Computed values

Task: estimate the LMBJ result for Zn substituting for Al in Al2O3 (Pbcn) (1 in 16).
Answer: computed widest gap near the Fermi level 6.262 eV and computed gap between filled and empty levels 0.457 eV
In experiments on undoped Al2O3 (phase not stated), the band gap is 9.2 eV.

Q: What does DFT-LDA give for Cl_Se (6-fold site) in rhombohedral bismuth triselenide (R3̄m) (1 in 21)?
A: The computed widest gap near the Fermi level is 0.211 eV and the computed gap between filled and empty levels is 0.000 eV.
Experimentally, undoped Bi2Se3 (tetradymite, R-3m) has a band gap of 0.27 eV (298 K).

Task: estimate the SCAN0 result for Zn-site vanadium in stannite Cu₂ZnGeTe₄ (1 in 5) (remark: doubtful).
Answer: computed widest gap near the Fermi level 0.724 eV, computed gap between filled and empty levels 0.724 eV and net spin moment of the cell 1 μB

Task: estimate the PBE0 result for Zn_W in tetragonal tungstic oxide (P4/ncc) (1 in 8).
Answer: computed widest gap near the Fermi level 2.241 eV, computed gap between filled and empty levels 0.780 eV, net spin moment of the cell 4 μB and largest spin moment on one atom 1.356 μB
As measured, undoped WO3 (P21/c) has a band gap of 2.7 eV.

Q: What does TASK give for Ag1 Ca1 La1 Se3 (Cmcm)?
A: The computed widest gap near the Fermi level is 2.483 eV and the computed gap between filled and empty levels is 2.483 eV.

Q: What does GW (G0W0@r2SCAN) give for melilite-type Sr₂MnGe₂OS₆ (remark: not the ground state)?
A: The computed widest gap near the Fermi level is 3.667 eV and the computed gap between filled and empty levels is 3.667 eV.
Experiment gives Sr2MnGe2OS6 (P-421m) a band gap of 3.51 eV (optical).

Task: estimate the HISS result for neutral v_La in lanthanum indium oxide (LaInO₃) (P2₁/m) (30-atom cell) (remark: doubtful).
Answer: computed widest gap near the Fermi level 2.205 eV

Q: What does r2SCAN+D3(BJ) give for neutral v_Se (site 2 of 5) in Cd1 S1 Se5 Zn5 (P3m1) (36-atom cell)?
A: The computed widest gap near the Fermi level is 1.893 eV and the computed gap between filled and empty levels is 1.893 eV.

Task: estimate the DD-RSH-CAM result for Cu1 Se2 Y1 (P3m1).
Answer: computed widest gap near the Fermi level 2.144 eV and computed gap between filled and empty levels 2.144 eV

Q: What does DD-RSH-CAM give for N2 O2 Pt1 (R3̄m)?
A: The computed widest gap near the Fermi level is 4.669 eV and the computed gap between filled and empty levels is 4.669 eV.

Q: What does HISS give for O6 Sc1 Y3 (R3̄)?
A: The computed widest gap near the Fermi level is 7.072 eV and the computed gap between filled and empty levels is 7.072 eV.

Q: What does DFT (PBEsol) give for Zn_In in Al1 As5 Ga2 In2 (I4̄m2) (1 in 6) (remark: doubtful: it relaxed to a cell whose proportions differ from the given one's by over 8%)?
A: The computed widest gap near the Fermi level is 0.304 eV and the computed gap between filled and empty levels is 0.000 eV.

Q: What does HSE06 hybrid DFT give for neutral Auᵢ in Au2 K3 P2 Rb1 (Pm) (32-atom cell)?
A: The computed widest gap near the Fermi level is 1.448 eV and the computed gap between filled and empty levels is 0.000 eV.

Q: What does r2SCANh give for InGa4BP6 (P3m1)?
A: The computed widest gap near the Fermi level is 0.951 eV and the computed gap between filled and empty levels is 0.951 eV.

Q: What does HSE06 hybrid DFT give for Hf1 O6 Pb2 Ti1 (P1̄)?
A: The computed widest gap near the Fermi level is 3.682 eV and the computed gap between filled and empty levels is 3.682 eV.

Q: What does revTPSS give for cubic zinc(II) sulfide?
A: The computed widest gap near the Fermi level is 2.279 eV and the computed gap between filled and empty levels is 2.279 eV.
Experimentally, it has a band gap of 3.8 eV (cubic, single crystal).

Q: What does DD-PBE0 give for Au_Si in ringwoodite (dimagnesium silicate) (1 in 8) (remark: doubtful)?
A: The computed widest gap near the Fermi level is 4.039 eV.
As measured, undoped Mg2SiO4 (forsterite, Pnma) has a band gap of 8.7 eV (300 K, normal-incidence specular reflectance).

Q: What does DSH give for Bi4 O11 Ta2 (P1̄)?
A: The computed widest gap near the Fermi level is 4.714 eV and the computed gap between filled and empty levels is 4.714 eV.

Task: estimate the r2SCANh result for Ca1 F6 Rb2 Zn1 (Fm3̄m).
Answer: computed widest gap near the Fermi level 7.474 eV and computed gap between filled and empty levels 7.474 eV

Task: estimate the HSE06 hybrid DFT result for neutral v_Na (site 1 of 2) in Bi1 I6 Na2 Tl1 (R3) (30-atom cell) (remark: doubtful: the moment doesn't fit the electron count, so bands are partly filled on this k-mesh).
Answer: computed widest gap near the Fermi level 2.179 eV, computed gap between filled and empty levels 0.000 eV, net spin moment of the cell 0.500 μB and largest spin moment on one atom 0.107 μB

Task: estimate the DSH result for Er_W in tungstenite (tungsten disulphide) (P6₃/mmc) (1 in 8) (remark: doubtful: the k-points may have missed a band edge, or a crossing of bands).
Answer: computed widest gap near the Fermi level 0.929 eV
In the lab, undoped WS2 (P63/mmc) shows a band gap of 1.4 eV (bulk, indirect).

Task: estimate the DFT (PBEsol) result for Ag_Cu in chalcopyrite copper gallium ditelluride (10% Ag).
Answer: computed widest gap near the Fermi level 0.322 eV and computed gap between filled and empty levels 0.322 eV
In the lab, CuGaTe2 (I-42d) shows a band gap of 1.24 eV (300 K, p-type).

Q: What does r2SCAN+rVV10 give for Ge substituting for Ni in ilmenite NiTiO3 (R-3) (1 in 8) (remark: not the ground state)?
A: The computed widest gap near the Fermi level is 1.745 eV and the computed gap between filled and empty levels is 0.000 eV.

Q: What does HSE06 hybrid DFT give for Cs2 I4 In1 Rb1 (P2/m)?
A: The computed widest gap near the Fermi level is 3.654 eV and the computed gap between filled and empty levels is 3.654 eV.